Simulation summary

trigonal ZrSn2S6 in P-31m, atomically thin sheet, 3-layer by mTASK -> computed min. direct gap 1.910 eV
tetragonal ZnTe(1 0 0) surface in P4_2/mnm, 11.1 Å slab by hybrid DFT (HSE06) -> computed min. direct gap 2.556 eV; vs measured: bulk ZnTe (F-43m): band gap 2.26 eV
trigonal In3SeF7 in P3m1 by HISS -> computed min. direct gap 4.636 eV
double perovskite NaBa2O6I(1 1 0) surface, 11.7 Å slab by hybrid DFT (HSE06) -> computed min. direct gap 4.084 eV
Tl2HgSe2 in Pbam, (010) surface, 11.4 Å film by hybrid DFT (HSE06) -> computed min. direct gap 1.975 eV
monoclinic CdPSe2S in C2/m, atomically thin sheet, layer count 1 by HSE06+D3 -> computed min. direct gap 3.001 eV, harmonic mean of the directional hole effective masses 0.547 m_e
hexagonal Sr2Zn2GeSn(11-20) surface in P-6m2, 8.9 Å slab by hybrid DFT (HSE06) -> computed min. direct gap 0.649 eV
rhombohedral BaTiF6(11-20) surface in R-3m, 11.1 Å slab by vdW-DF-cx -> computed min. direct gap 4.462 eV
In4GaP5 in I-4, (100) surface, 13.7 Å film by r2SCAN+D3(BJ)-ATM -> computed min. direct gap 1.356 eV; vs measured: bulk Ga0.2In0.8P (alloy, F-43m): band gap 1.54 eV (single crystal, 300 K, direct, absorption)
HgZn3Se4 in P3m1, (11-20) surface, 10.1 Å film by HISS -> computed min. direct gap 2.482 eV
CdO, (101) film, about 10 Å thick, with Zn for the outermost Cd by DFT (r2SCAN) -> computed min. direct gap 1.245 eV
monoclinic In2Ga2Se3Te in Pm, atomically thin sheet, 3-layer by vdW-DF2 -> computed min. direct gap 0.274 eV
trigonal Cs2CeCl6(0001) surface in P-3m1, 12.0 Å slab by DFT (r2SCAN) -> computed min. direct gap 1.951 eV
RaSnF6 in R-3, (11-20) surface, 11.3 Å film by DFT (r2SCAN) -> computed min. direct gap 6.037 eV
RbK5P2 in P3m1, (11-20) surface, 5.7 Å film by hybrid DFT (HSE06) -> computed min. direct gap 0.414 eV
tetragonal La2Hf2O5Se2(1 0 1) surface in I4/mmm, 12.0 Å slab by DFT (r2SCAN) -> computed min. direct gap 2.011 eV